SrRu2GeAs [I4mm] / SCAN / electronic density of states near the Fermi level (within about 0.2 eV) 0.493 states/eV per atom
FeGa [P6/mmm] / vdW-DF-cx / formation enthalpy -0.12 eV/atom
Hf2NiAg [Fm-3m] / r2SCAN meta-GGA / formation enthalpy -0.05 eV/atom
Zn3GaAl [P63mc] / HSEsol / theoretical energy band gap 0.00 eV
ordered In0.25Al0.75P0.5Sb0.5 [R3m], +0.5% biaxial strain in the (0001) plane / r2SCAN meta-GGA / atomic volume 26.3 Å^3/atom
KTlIn2F4 [Pm] / r2SCAN meta-GGA / average distance d_avg from Tl to the 4 nearest atoms 2.750 angstrom / average distance d_avg from In to the 4 nearest atoms 2.351 angstrom
VRh3 [Pm-3m], -1.2% uniaxial strain along [001] / HISS / electronic density of states near the Fermi level (within about 0.2 eV) 0.354 states/eV per atom / mean Fermi velocity ⟨vF⟩ 6.893 10⁵ m/s / energy relative to the unstrained structure 2.060 meV/atom / σ (uniaxial, tension positive) -4.278 GPa
RbIF [I4/mmm] / r2SCAN meta-GGA / atomic volume 30.5 Å^3/atom
cesium lead tribromide [R-3c], -3% biaxial strain in the (0001) plane / DFT-LDA / atomic volume 37.1 Å^3/atom [experimental value: unstrained CsPbBr3 (Pnma): volume = 39.66 Å³/atom (293 K, diffraction)]
Ba2LaRuO6 [R-3], -1% uniaxial strain along [0001] / DFT-LDA (remark: not the ground state) / net magnetization 0.29 μ_B/atom
zinc-blende mercuric telluride, +3% uniaxial strain along [111] / PET-OMat-S (machine-learned potential) / energy relative to the unstrained structure 5.906 meV/atom / σ (uniaxial, tension positive) 1.605 GPa
Ta2AlCo5 [C222], +2.4% uniaxial strain along [100], other dimensions held / MACE-MPA-0 (machine-learned potential) / lowest zone-center optical phonon frequency (negative if imaginary) 68.60 cm^-1
anti-rutile dititanium nitride, +1.5% uniaxial strain along [110] / r2SCAN meta-GGA / a-axis length 4.965 angstrom / c-axis length 3.015 angstrom / calculated density 4.904 g/cc / mean nearest-neighbour (NN) spacing 2.071 angstrom / smallest first-neighbour distance of titanium 2.064 angstrom / longest Ti–X distance (X = first-shell neighbor) 2.104 angstrom [experimental value: unstrained Ti2N (P42/mnm): density = 4.913 g/cm³ (X-ray density); unstrained Ti2N (rutile, P42/mnm): a = 4.945, c = 3.034 Å]
ordered GaAs0.8Sb0.2 [Imm2] / HSE06 hybrid DFT (remark: doubtful: it includes the strain energy of another functional's geometry) / formation enthalpy -0.41 eV/atom
Ga3P2As [Pmn21] / GFN1-xTB (tight binding) / atomic volume 23.0 Å^3/atom
ScAt3 [Cmcm] / HSE06+D3(BJ) / atomic volume 36.6 Å^3/atom